Simulation summary

Q: What does rVV10 give for Ta2NiCl12 [P-1, No. 2] (under uniaxial strain of -1.2% in the [100] direction)?
A: The largest on-site spin moment is 1.471 μB, the ΔE vs. the undeformed cell is 0.431 meV atom⁻¹ and the uniaxial stress (+ tensile, − compressive) is -0.497 GPa.

Task: estimate the PBEsol+D3(BJ) result for In4CO4 [Cmc2_1, No. 36] (remark: doubtful: it includes the strain energy of another functional's geometry).
Answer: formation energy -0.91 eV per atom

Q: What does rVV10 give for C4H4I2HgN2 [C2/c]?
A: The computed minimum direct band gap is 1.392 eV.

Q: What does MACE-MPA-0+D3(BJ) (machine-learned potential) give for AlCr2LaO6 [R3, No. 146] (remark: not the ground state)?
A: The lowest zone-center optical phonon frequency (negative if imaginary) is 97.50 cm^-1.

Q: What does r2SCAN-L give for Pd2RuTiSi5 [P3m1, No. 156]?
A: The mean density of states in a window of roughly ±0.2 eV centred on EF is 0.402 states/eV per atom.

Task: estimate the PET-OMat-S+D3(BJ) (machine-learned potential) result for C4H3N3 [Pc].
Answer: lowest zone-center optical phonon frequency (negative if imaginary) 67.05 cm^-1

Q: What does PBEsol give for alpha-silver gallium oxide?
A: The bulk modulus K is 156 GPa.
Experiment gives it a bulk modulus of 169 GPa (3-layer polytype, powder, synchrotron XRD to 9.7 GPa).

Q: What does LDA give for ZnFe3 [I4/mmm, No. 139]?
A: The computed Eg is 0.00 eV.